First-principles data

Task: estimate the r²SCAN result for In2GaAlP4 (P-4m2, No. 115) (ε_biax = -0.5% in the (001) plane).
Answer: lattice constant a 3.987 Å, lattice constant c 11.46 Å, density 4.103 g/cm³, mean distance to the nearest neighbour 2.420 Å, shortest distance from P to its first shell of neighbours 2.382 Å and longest distance from P to its first shell of neighbours 2.532 Å

Task: estimate the GGA-PBE result for VW4N5 (P-6m2, No. 187) (ε_biax = -0.75% in the (0001) plane).
Answer: lattice constant a 2.835 Å, lattice constant c 14.31 Å, density 14.28 g/cm³, mean distance to the nearest neighbour 2.160 Å, shortest distance from N to its first shell of neighbours 2.111 Å and longest distance from N to its first shell of neighbours 2.228 Å

Q: What does GGA-PBE give for MgZnO2 (P3m1, No. 156) (P3m1 configuration, 50% heteroatomic pairs)?
A: The lattice constant a is 3.297 Å, the lattice constant c is 15.60 Å, the density is 4.127 g/cm³ and the mean distance to the nearest neighbour is 1.994 Å.

Task: estimate the GGA-PBE result for FeNiB2 (Amm2, No. 38).
Answer: lattice constant a 2.995 Å, lattice constant b 2.924 Å, lattice constant c 7.354 Å, density 7.022 g/cm³ and mean distance to the nearest neighbour 1.964 Å

Task: estimate the GGA-PBEsol result for NaMgHBr2 (Pmmm, No. 47).
Answer: lattice constant a 3.710 Å, lattice constant b 3.763 Å, lattice constant c 7.443 Å, density 3.325 g/cm³, mean distance to the nearest neighbour 2.468 Å and shortest distance from H to its first shell of neighbours 1.855 Å

Experimentally, AlP (F-43m) has a = 5.46 Å (300 K) and a density of 2.42 g/cm³.
Q: What does LDA give for zinc-blende AlP (F-43m, No. 216)?
A: The lattice constant a is 5.443 Å, the density is 2.388 g/cm³, the mean distance to the nearest neighbour is 2.357 Å, the shortest distance from Al to its first shell of neighbours is 2.357 Å and the longest distance from Al to its first shell of neighbours is 2.357 Å.

Measurements on MgAl2O4 (spinel, Fd-3m) find a density of 3.6 g/cm³ (298 K).
Task: estimate the GGA-PBE result for MgAl2O4 (Imma, No. 74).
Answer: lattice constant a 5.709 Å, lattice constant b 5.777 Å, lattice constant c 8.121 Å, density 3.528 g/cm³, mean distance to the nearest neighbour 1.860 Å and shortest distance from O to its first shell of neighbours 1.795 Å

Q: What does GGA-PBEsol give for a two-dimensional crystal of BiSbTe3?
A: The lattice constant a is 4.286 Å, the lattice constant b is 22.33 Å, the mean distance to the nearest neighbour is 3.023 Å and the height between the outermost atoms is 7.482 Å.

Task: estimate the PBE+D3(BJ) result for CdTe5 (Pmna, No. 53).
Answer: lattice constant a 7.889 Å, lattice constant b 6.118 Å, lattice constant c 7.669 Å, density 6.734 g/cm³, mean distance to the nearest neighbour 3.009 Å and shortest distance from Cd to its first shell of neighbours 3.059 Å

Q: What does GGA-PBEsol give for ZrMoN2 (P-6m2, No. 187) (P = 10 GPa)?
A: The lattice constant a is 2.948 Å, the lattice constant c is 5.507 Å, the density is 8.623 g/cm³, the mean distance to the nearest neighbour is 2.156 Å, the shortest distance from Mo to its first shell of neighbours is 2.122 Å and the longest distance from Mo to its first shell of neighbours is 2.122 Å.

Q: What does GGA-PBE give for BAlSb2 (R3m, No. 160) (ε_biax = +1% in the (0001) plane)?
A: The lattice constant a is 4.088 Å, the lattice constant c is 20.33 Å, the density is 4.761 g/cm³, the mean distance to the nearest neighbour is 2.414 Å, the shortest distance from Al to its first shell of neighbours is 2.596 Å and the longest distance from Al to its first shell of neighbours is 2.696 Å.

In the lab, LuNiSb (F-43m) shows a = 6.219 Å (diffraction).
Task: estimate the GGA-PBEsol result for half-Heusler LuNiSb.
Answer: lattice constant a 6.176 Å, density 10.02 g/cm³ and mean distance to the nearest neighbour 2.674 Å

Q: What does LDA give for Ni4GeSi3 (Pm, No. 6) ([001] axis strained uniaxially by +1.5%)?
A: The lattice constant a is 5.083 Å, the lattice constant b is 3.339 Å, the lattice constant c is 5.605 Å, the density is 6.836 g/cm³, the mean distance to the nearest neighbour is 2.258 Å and the shortest distance from Ni to its first shell of neighbours is 2.236 Å.

Q: What does GGA-PBEsol give for Cd4ZnS2Se3 (Imm2, No. 44)?
A: The lattice constant a is 4.157 Å, the lattice constant b is 20.84 Å, the lattice constant c is 5.892 Å, the density is 5.310 g/cm³ and the mean distance to the nearest neighbour is 2.482 Å.

Q: What does GGA-PBEsol give for Ge5Si7 (Pmm2)?
A: The lattice constant a is 3.918 Å, the lattice constant b is 3.921 Å, the lattice constant c is 16.57 Å, the density is 3.651 g/cm³ and the mean distance to the nearest neighbour is 2.388 Å.

Task: estimate the GGA-PBEsol result for Hf3Mo2WC3N3 (P31m, No. 157) (ε_biax = -1% in the (0001) plane).
Answer: lattice constant a 5.093 Å, lattice constant c 5.754 Å, density 12.71 g/cm³, mean distance to the nearest neighbour 2.186 Å, shortest distance from W to its first shell of neighbours 2.142 Å and longest distance from W to its first shell of neighbours 2.169 Å

Q: What does r2SCAN+D3(BJ) give for W4SeS7 (Cm, No. 8) (ε_biax = -3% in the (100) plane)?
A: The lattice constant a is 25.86 Å, the lattice constant b is 3.088 Å, the lattice constant c is 5.346 Å, the density is 8.257 g/cm³, the mean distance to the nearest neighbour is 2.396 Å and the shortest distance from Se to its first shell of neighbours is 2.507 Å.

Q: What does GGA-PBE give for MgPr3Ni14 (R3m, No. 160)?
A: The lattice constant a is 4.977 Å and the lattice constant c is 36.05 Å.

Task: estimate the PBE+D3(BJ) result for PtSSe (C2/m, No. 12) ([001] axis strained uniaxially by -1.5%).
Answer: lattice constant a 11.62 Å, lattice constant b 3.683 Å, lattice constant c 6.250 Å, density 9.023 g/cm³, mean distance to the nearest neighbour 2.427 Å and shortest distance from S to its first shell of neighbours 2.377 Å

In experiments on CoAl (β, Pm-3m) at ambient pressure, a = 2.854 Å. In experiments on CoAl (Pm-3m) at ambient pressure, the density is 6.07 g/cm³ (pycnometric).
Task: estimate the GGA-PBE result for B2 CoAl (Pm-3m) (at 6 GPa).
Answer: lattice constant a 2.821 Å, density 6.352 g/cm³, mean distance to the nearest neighbour 2.443 Å, shortest distance from Co to its first shell of neighbours 2.443 Å, longest distance from Co to its first shell of neighbours 2.443 Å and change in volume -3.080 %

Task: estimate the GGA-PBEsol result for In5Sn (R32, No. 155).
Answer: lattice constant a 5.803 Å, lattice constant c 15.98 Å, density 7.406 g/cm³, mean distance to the nearest neighbour 3.267 Å, shortest distance from In to its first shell of neighbours 3.261 Å and longest distance from In to its first shell of neighbours 3.359 Å

Task: estimate the r²SCAN result for Ti3Ta3Al2C4 (P3m1, No. 156).
Answer: lattice constant a 3.105 Å, lattice constant c 18.71 Å, density 8.381 g/cm³ and mean distance to the nearest neighbour 2.256 Å

Task: estimate the GGA-PBEsol result for Ge3Si (C2/m, No. 12).
Answer: lattice constant a 14.71 Å, lattice constant b 3.950 Å, lattice constant c 6.834 Å, density 4.643 g/cm³, mean distance to the nearest neighbour 2.406 Å and β of the conventional cell 117.6 °

Task: estimate the GGA-PBEsol result for Cs2PbSnCl6 (P4/mmm, No. 123).
Answer: lattice constant a 5.577 Å, lattice constant c 11.14 Å, density 3.854 g/cm³, mean distance to the nearest neighbour 3.001 Å, shortest distance from Cs to its first shell of neighbours 3.910 Å and longest distance from Cs to its first shell of neighbours 3.973 Å

Task: estimate the r²SCAN result for CaHf2O5 (Cmcm, No. 63) (ε_biax = +0.75% in the (001) plane).
Answer: lattice constant a 3.972 Å, lattice constant b 10.78 Å, lattice constant c 10.85 Å, density 6.825 g/cm³, mean distance to the nearest neighbour 2.053 Å and shortest distance from Hf to its first shell of neighbours 1.975 Å

Task: estimate the GGA-PBEsol result for In3AlP3As (Aem2, No. 39) ([010] axis strained uniaxially by -1%).
Answer: lattice constant a 8.242 Å, lattice constant b 8.138 Å, lattice constant c 11.67 Å, density 4.575 g/cm³, mean distance to the nearest neighbour 2.446 Å and shortest distance from In to its first shell of neighbours 2.533 Å

Task: estimate the GGA-PBEsol result for Y2InGaSe6 (P-6m2, No. 187) (P = 4 GPa).
Answer: lattice constant a 4.333 Å, lattice constant c 15.63 Å, density 5.461 g/cm³, mean distance to the nearest neighbour 2.596 Å, shortest distance from Ga to its first shell of neighbours 2.483 Å and longest distance from Ga to its first shell of neighbours 2.502 Å

Task: estimate the GGA-PBEsol result for InGaAl4N6 (P3m1).
Answer: lattice constant a 3.185 Å, lattice constant c 15.57 Å, density 4.570 g/cm³, mean distance to the nearest neighbour 1.914 Å, shortest distance from N to its first shell of neighbours 1.873 Å and longest distance from N to its first shell of neighbours 2.062 Å

Q: What does PBE+D3(BJ) give for VTaSe4 (P-6m2) (-1% biaxial strain in the (0001) plane)?
A: The lattice constant a is 3.334 Å, the lattice constant c is 12.52 Å, the density is 7.552 g/cm³, the mean distance to the nearest neighbour is 2.535 Å, the shortest distance from V to its first shell of neighbours is 2.491 Å and the longest distance from V to its first shell of neighbours is 2.491 Å.

Experimentally, YCuAl (P-62m) has a = 7.036, c = 4.03 Å (Fe2P type).
Task: estimate the GGA-PBEsol result for YCuAl (P-62m, No. 189).
Answer: lattice constant a 7.083 Å, lattice constant c 3.844 Å, density 5.353 g/cm³ and mean distance to the nearest neighbour 2.707 Å

Measurements on ScAs (Fm-3m) find a = 5.464 Å (rock salt (NaCl-type), 300 K, powder XRD).
Q: What does GGA-PBE give for B1 ScAs?
A: The lattice constant a is 5.489 Å, the density is 4.814 g/cm³ and the mean distance to the nearest neighbour is 2.745 Å.

Task: estimate the GGA-PBEsol result for VHfCN (R3m, No. 160) (ε_biax = -1.5% in the (0001) plane).
Answer: lattice constant a 3.030 Å, lattice constant c 15.08 Å, density 10.61 g/cm³, mean distance to the nearest neighbour 2.120 Å, shortest distance from Hf to its first shell of neighbours 2.207 Å and longest distance from Hf to its first shell of neighbours 2.213 Å